Calculated properties

## NbTiZrN$_3$ [Imm2]
DFT (PBE) results
lattice constant a: 3.121 Å
lattice constant b: 4.432 Å
lattice constant c: 9.434 Å
density: 6.972 g/cm³
mean distance to the nearest neighbour: 2.178 Å
shortest distance from Ti to its first shell of neighbours: 2.129 Å

## Al$_2$GaAsSb$_2$ [Cm]
DFT (PBEsol) results
lattice constant a: 14.03 Å
lattice constant b: 4.233 Å
lattice constant c: 5.975 Å
density: 4.574 g/cm³
mean distance to the nearest neighbour: 2.527 Å
β of the conventional cell: 115.2 °

## Ti2MoN3 [I4/mmm], at 12 GPa
DFT (PBEsol) results
lattice constant a: 2.961 Å
lattice constant c: 12.56 Å
density: 7.049 g/cm³
mean distance to the nearest neighbour: 2.073 Å
shortest distance from N to its first shell of neighbours: 2.067 Å
longest distance from N to its first shell of neighbours: 2.135 Å

## thortveitite-type In$_2$Ge$_2$O$_7$ [C2/m], uniaxial strain ∥ [100]: -0.8%
DFT (PBE) results
lattice constant a: 6.702 Å
lattice constant b: 8.981 Å
lattice constant c: 5.014 Å
density: 5.486 g/cm³
mean distance to the nearest neighbour: 1.837 Å
shortest distance from In to its first shell of neighbours: 2.144 Å
expt.: In2Ge2O7 (C2/m): a = 6.647, b = 8.773, c = 4.918 Å (300 K, X-ray diffraction, on the paper's own axes)

## Al$_4$Ga$_3$InN$_8$ [Cm], uniaxial strain ∥ [001]: +0.5%
r2SCAN meta-GGA results
lattice constant a: 21.37 Å
lattice constant b: 3.179 Å
lattice constant c: 5.569 Å
density: 4.947 g/cm³
mean distance to the nearest neighbour: 1.914 Å
shortest distance from N to its first shell of neighbours: 1.830 Å

## Zr$_4$CAs$_4$ [I4/mmm]
DFT (PBEsol) results
lattice constant a: 4.639 Å
lattice constant c: 21.56 Å
density: 4.843 g/cm³
mean distance to the nearest neighbour: 2.505 Å
shortest distance from As to its first shell of neighbours: 2.590 Å
longest distance from As to its first shell of neighbours: 2.832 Å

## VWN2 [Pmm2]
DFT (PBEsol) results
lattice constant a: 2.745 Å
lattice constant b: 2.801 Å
lattice constant c: 4.826 Å
density: 11.76 g/cm³
mean distance to the nearest neighbour: 2.106 Å

## Al$_2$In$_3$Mn$_4$O$_{14}$ [P321]
PBE+U results
lattice constant a: 7.854 Å
lattice constant c: 5.093 Å